Calculations on LuScS3 (No. 44) with r2SCAN+rVV10 yield a density of 4.65 g/cm³ and a cohesive energy of 5.86 eV/atom.
With r2SCAN+rVV10, we obtain for chalcostibite copper antimony disulphide (No. 62) a volume of 20.5 Å³/atom. Experimentally, CuSbS2 (Pnma) has a volume of 20.69 Å³/atom (diffraction).
With r2SCAN+rVV10, we obtain for Th5BBi3 (No. 193) a net moment of 0.00 μB/atom.
Calculations on Sr4YbS5 (No. 87) with r2SCAN yield a volume of 26.4 Å³/atom.
With PBEsol, we obtain for RaNH (No. 107) a volume of 18.5 Å³/atom.
With rev-vdW-DF2, we obtain for CaSbS2I (No. 12) a computed band gap of 1.22 eV.
Calculations on LaMnCuGe2 (P4/nmm) with r2SCAN yield a volume of 18.9 Å³/atom.
Calculations on CeAsN (No. 129) with r2SCAN yield a volume of 19.6 Å³/atom.
With PBEsol, we obtain for Pd2SbI2 (No. 160) a logarithmic mean energy of the phonons that couple of 8.0 meV, a London penetration depth without defects of 92 nm, a coherence length without defects of 3699 nm and a product of λ and the phonons' mean square energy of 41 meV².
Calculations on Li5AgSi2 (No. 115) with r2SCAN with the coupling to phonons yield a Sommerfeld coefficient γ in r2SCAN of 7.81 mJ/(mol K²).
With r2SCAN+rVV10, we obtain for PdBr2F (No. 71) an energy of formation of -0.73 eV/atom.
With PBEsol, we obtain for Ca2MgNi3N3 (No. 131) an energy of formation of -0.64 eV/atom.